ErCrO4 (I41/amd): theory against experiment

Volume: calculated: r2SCAN 12.8 Å³/atom; PBE 13.15 Å³/atom; r2SCAN+U 12.8 Å³/atom | lab: 12.89 Å³/atom (diffraction); 12.84 Å³/atom (diffraction)